Calculated properties

Calculations on ordered Mg$_{0.5}$Cd$_{0.25}$Hg$_{0.25}$Se (I-4) with GLLB-SC yield a calculated lowest direct bandgap of 2.400 eV.
With DFT (r2SCAN), we obtain for Cd2Zn5S5Te2 (R3m) a calculated lowest direct bandgap of 0.566 eV.
With SCAN0, we obtain for RbMg$_{3}$ZnPAs$_{2}$ (Pmm2) a calculated lowest direct bandgap of 2.709 eV.
Calculations on CdHgZn3Te5 (R3m) with DFT-PBEsol yield a calculated lowest direct bandgap of 0.367 eV.
Calculations on lanthanum yttrium oxide (P-3m1) (uniaxial strain ε = +2% along [0001]) with DD-r2SCANH yield a calculated lowest direct bandgap of 6.333 eV.
As measured, MgO2 (Pa-3) has an optical gap of 4.41 eV (nanostructure, UV-Vis absorption). With hybrid DFT (HSE06), we obtain for pyrite-type magnesium peroxide (biaxial ε$_{∥}$ = -1.5%, (001) plane) a calculated lowest direct bandgap of 6.737 eV, an energy relative to the unstrained structure of 4.084 meV/atom and a mean in-plane stress (negative in compression) of -4.753 GPa.
With HSEsol+SOC, we obtain for Cu$_{2}$ZnSnSe$_{3}$Te (Cm) (remark: doubtful) a calculated lowest direct bandgap of 0.327 eV.
Calculations on AgIn$_{2}$SbTe$_{2}$ (I-4m2) with DFT (r2SCAN) (remark: doubtful: the gap is so narrow that the bands may be crossed or inverted) yield a calculated lowest direct bandgap of 0.088 eV.
Calculations on Be$_{6}$S$_{5}$O (P31m) (biaxial ε$_{∥}$ = -0.8%, (0001) plane) with PBEsol+D3(BJ) yield a calculated lowest direct bandgap of 3.279 eV.
With HSEsol, we obtain for NaNCO (Cmcm) a calculated lowest direct bandgap of 6.252 eV.
With evGW0@r2SCAN, we obtain for Sr$_{2}$ZnO$_{3}$ (Immm) a calculated lowest direct bandgap of 4.221 eV.
With DFT-PBEsol, we obtain for ordered K$_{0.5}$Rb$_{0.5}$AlSe$_{2}$ (Pm) (with the lattice vectors of KRbAl$_{2}$S$_{4}$) a calculated lowest direct bandgap of 2.963 eV.
Calculations on Rb$_{2}$PdH$_{6}$ (Fm-3m) (uniaxial strain ε = -0.8% along [110]) with hybrid DFT (HSE06) yield a calculated lowest direct bandgap of 4.487 eV.
With DFT (r2SCAN), we obtain for K$_{4}$IBrCl$_{2}$F$_{4}$ (Amm2) a calculated lowest direct bandgap of 2.398 eV.
With DD-r2SCANH, we obtain for SrMg$_{2}$O$_{3}$ (Immm) a calculated lowest direct bandgap of 6.401 eV.
In the lab, unstrained AgInO2 (3-layer polytype, R-3m) shows a smallest direct gap of 3.0 eV (powder, diffuse reflectance). With HSEsol, we obtain for 3R-silver indium oxide (+2.4% axial strain along [1-100] at fixed cross-section) a calculated lowest direct bandgap of 2.517 eV, an energy relative to the unstrained structure of 4.831 meV/atom and a σ (uniaxial, tension positive) of 4.405 GPa.